DFT results

Cu3Hf4Sb (I4/mmm, No. 139) | r2SCAN | density: 10.86 g cm⁻³ | ΔE vs. competing phases: 166 meV/atom | cohesion energy: 5.13 eV/atom | Fermi-level density of states: 0.54 per eV per atom
CdTe3(11-21) slab (P-3m1, No. 164) | r2SCAN+rVV10 (remark: perhaps lowered by a distortion) | E_surf: 0.13 J/m^2
MoSn2Sr4O10 (P21/c, No. 14) | r2SCAN | average volume per atom: 13.7 Å³ per atom
Sb2TeO14S2 (R-3, No. 148) | r2SCAN | rigidity modulus: 40 GPa | Young's modulus: 87 GPa
Pd2SrAs2(103) slab (I4/mmm, No. 139) | PBEsol | work function φ: 3.82 eV
AsPS3 (P21/c) | HSE06 | calculated VBM–CBM gap: 2.98 eV
Ag24As7O32P (R3, No. 146) | HSE06 | average volume per atom: 14.8 Å³ per atom
BiKO2 (C2/c, No. 15) | BEEF-vdW | density: 5.59 g cm⁻³ | ΔE vs. competing phases: -35 meV/atom
MgCsPO4(100) slab (Pnma, No. 62) | r2SCAN | E_surf: 0.57 J/m^2
Hg2Fe2Ti3 (I4/mmm, No. 139) | r2SCAN (remark: the magnetic order is undecided) | largest local moment: 1.95 μB | magnetization: 0.00 T | magnitude of the spin polarization at the Fermi level: 0.00 %
β-Y2Si2O7 (C2/m, No. 12) | r2SCAN | rigidity modulus: 62 GPa | Young's modulus: 164 GPa [experiment: shear modulus = 65 GPa, Young's modulus = 170 GPa]
Be17Nb2 (P63/mmc, No. 194) | r2SCAN | enthalpy of formation: -0.21 eV/atom
CoSbS (Pca21, No. 29) | r2SCAN+rVV10 | B0: 126 GPa
GaMgLiTe3 (I-42d, No. 122) | r2SCAN+rVV10 | average volume per atom: 30.8 Å³ per atom
Al2Zr3Si (C2/c, No. 15) | r2SCAN | mean formation energy of a set of vacancies: 2.74 eV
In2BaSiS6(11-20) slab (P31, No. 144), against: water | r2SCAN+rVV10 (remark: from the mean of two faces 0.3 eV apart) | ionisation energy I at the semilocal level: 6.10 eV | electron affinity χ from a semilocal functional: 3.35 eV
MgPdSe (F-43m) | HSE06 with spin-orbit coupling | energy gap Eg from HSE06 with spin-orbit interaction: 0.00 eV | E_inv (HSE06, negative for inverted bands): -1.83 eV
Ga11Os25Hf19 (Fmm2, No. 42) | r2SCAN | enthalpy of formation: -0.61 eV/atom
AlO2H (R3m, No. 160) | r2SCAN+rVV10 | B0: 134 GPa [experiment: AlO2H (Pmn21): bulk modulus = 152 GPa (powder, static compression)]
Ca3YO3N (I-42m) | r2SCAN | magnetic moment per atom: 0.00 μB per atom
ScLuAs2 (P63mc, No. 186) | r2SCAN | enthalpy of formation: -1.59 eV/atom
ordered Mg0.5Cd0.5Se (P-4m2, No. 115) | HSE06 | calculated VBM–CBM gap: 2.46 eV
Sc5N7 (P4/mmm, No. 123) | r2SCAN+rVV10, from the elastic constants | polycrystalline longitudinal sound velocity: 7.49 km s⁻¹ | polycrystalline transverse sound velocity: 3.89 km s⁻¹ | elastic Debye temperature: 467 K
Ti8Ga8O27S (P1, No. 1), gap: HSE06, wavelength: 589, thickness: 500 | r2SCAN with independent particles and HSE06's gap, at 589 nm | n at 589 nm (for ħω < direct Eg): 2.03 | birefringence at 589 nm (if below the direct band gap): 0.149
rhombohedral AlLaO3, face: (0 1 2) | PBEsol | A({012})/A_total from the Wulff construction: 0.0 %
Ba6SrCuSn8O24 (Pmm2) | r2SCANh | enthalpy of formation: -2.29 eV/atom
TlCl (Pnma) | HSE06 | calculated VBM–CBM gap: 3.19 eV [experiment: TlCl (cubic, Pm-3m): band gap = 3.2 eV]
Ti8Mn6NaO24 (Pmmm, No. 47) | HSE06 | average volume per atom: 10.4 Å³ per atom
InMgAgSe3 (Cm, No. 8) | r2SCAN+rVV10 | average volume per atom: 27.1 Å³ per atom
Al2Se3(201) slab (Cc, No. 9) | r2SCAN | E_surf: 0.41 J/m^2
ScHfVAl3 (R3m) | r2SCAN | largest local moment: 1.97 μB | magnetization: 0.00 T | magnitude of the spin polarization at the Fermi level: 0.00 % | energy of the lowest non-ferromagnetic order relative to the ferromagnetic state: -193 meV per magnetic atom
GaAs3O9 (P21/c) | r2SCAN | self-trapped hole (STH) binding energy: 0.94 eV | hole polaron level above the VBM: 2.43 eV